First-principles data

- K5SrCaP3 [No. 119]: MACE-MPA-0+D3(BJ) (machine-learned potential) Debye temperature from elastic constants 286.8 K
- eta-AuSn4 [No. 68]: PW91 DOS near EF (about ±0.2 eV) 0.451 states/eV per atom
- InH2F [No. 123]: DFT (PBEsol) DOS near EF (about ±0.4 eV) 0.066 states/eV per atom
- BaSeS(010) slab [No. 9], 9.9 Å thick: DFT (PBE) electron affinity χ 3.1 eV
- Ga2SeS, neutral missing S atom in a sheet, 32-atom supercell, elemental reference states: PET-OMat-S (machine-learned potential) defect formation enthalpy ΔHf 2.6 eV
- Ge3Si7 [Cm], P substituting for Si (site 6 of 7), 1 in 21: DFT (PBEsol) (remark: doubtful: it includes the strain energy of another functional's geometry) ΔE_sub 0.2 eV
- Al3GaN4 [No. 221], neutral missing Al atom, 32-atom supercell, elemental reference states: SevenNet-l3i5 (machine-learned potential) defect formation enthalpy ΔHf 6.4 eV
- AlBAs2(11-20) slab [No. 160], 5.5 Å thick: hybrid DFT (HSE06) theoretical electronic band gap 1.1 eV
- YSc2N3 [No. 12]: DFT (PBE) lattice parameter a 17.09 Å, length of lattice vector b 3.289 Å, lattice parameter c 5.699 Å
- beta-Co(111) slab, 4.0 Å thick: DFT (PBEsol) E_vac − EF 5.2 eV [measured: Co (fcc, Fm-3m): work function = 5 eV]
- ScInN2(11-20) slab [No. 156], 3.5 Å thick: DFT (LDA) E_surf 1.6 J m⁻²
- BaZn2As2(010) slab [No. 62], 4.2 Å thick: revPBE+D3(BJ) (remark: doubtful: it includes the strain energy of another functional's geometry) E_surf 1.0 J m⁻²
- CoNiGeSi(100) slab [No. 4], 4.5 Å thick: PW91 E_vac − EF 4.6 eV
- MoO3 [No. 129]: DFT (PBEsol) maximum zone-centre phonon frequency ω_max of the modelled cell 986.9 cm^-1
- LaIrNiAs2 [P4/nmm], (100) surface, 8.7 Å film: DFT (PBEsol) DOS near EF (about ±0.2 eV) 0.647 states/eV per atom
- Ti2W2AlC3 [No. 156], Al-site Ge (next to 6 Al and 6 Ti), 16.7% Ge doping: DFT (PBEsol) DOS near EF (about ±0.4 eV) 0.307 states/eV per atom
- rhombohedral Sb [R-3m], As substituting for Sb, 3.12% As: DFT (PBEsol) (remark: doubtful: the k-mesh, or the interpolation on it, may be too coarse) DOS near EF (about ±0.4 eV) 0.205 states/eV per atom
- Bi2ScSbSe2Te4 [Pm]: DFT (LDA) directional harmonic mean hole mass ⟨1/mh*⟩⁻¹ 0.171 mₑ
- SrInAl2Sb [P3m1], Sn substituting for In, 25% Sn: DFT (PBEsol) DOS near EF (about ±0.4 eV) 0.326 states/eV per atom
- MnNiAl2(110) slab [No. 123], 5.9 Å thick: DFT (PBEsol) (remark: doubtful: it includes the strain energy of another functional's geometry) E_surf 2.1 J m⁻²
- ZrPtGe [F-43m], Ta substituting for Zr, 1 in 8: DFT (PBE) (remark: doubtful: it includes the strain energy of another functional's geometry) ΔE_sub 2.3 eV
- 3R-CuInO2: PET-OMat-S+D3(BJ) (machine-learned potential) mean atomic volume 14 Å³/atom [measured: volume = 13.60 Å³/atom (diffraction)]
- AgCu(001) slab [No. 129], 14.3 Å thick: DFT (r2SCAN) E_vac − EF 4.3 eV
- WGeSi [No. 107]: WC (remark: doubtful: it includes the strain energy of another functional's geometry) enthalpy of formation -0.2 eV per atom
- GaAl2PAs2(010) slab [No. 44], 6.0 Å thick: LAK valence band maximum below the vacuum level 5.7 eV
- LaY3O6(010) slab [No. 8], 5.5 Å thick: DFT (PBE) theoretical smallest direct gap 2.503 eV
- zinc-blende BP [F-43m], (110) surface, 16.0 Å film: hybrid DFT (HSE06) valence band maximum below the vacuum level 5.9 eV
- CaPd2Si2(100) slab [No. 139], 6.2 Å thick: DFT (LDA) (remark: doubtful) DOS near EF (about ±0.2 eV) 0.574 states/eV per atom
- GeO2, slab model of the (0001) surface, approximately 10 Å thick, with Se on the outermost O sites: DFT (PBE) valence band maximum below the vacuum level 5.4 eV
- GaAlAs2 [Cm], neutral Al-on-Ga antisite (site 2 of 4), 32-atom cell: DFT (PBE) theoretical largest spacing between adjacent energy levels near the Fermi level 1.128 eV, theoretical E_LUMO − E_HOMO 1.128 eV
- Ga4TeSe3 [No. 156], Se-site Cl (site 2 of 3), site fraction 1/12: DFT (PBE) (remark: doubtful) net spin magnetisation per cell 0.000 Bohr magnetons, maximum atom-resolved spin moment 0.000 Bohr magnetons
- Ca2ZrTiO6 [No. 87]: DFT (PBEsol) (remark: doubtful) CBM effective mass 0.90 mₑ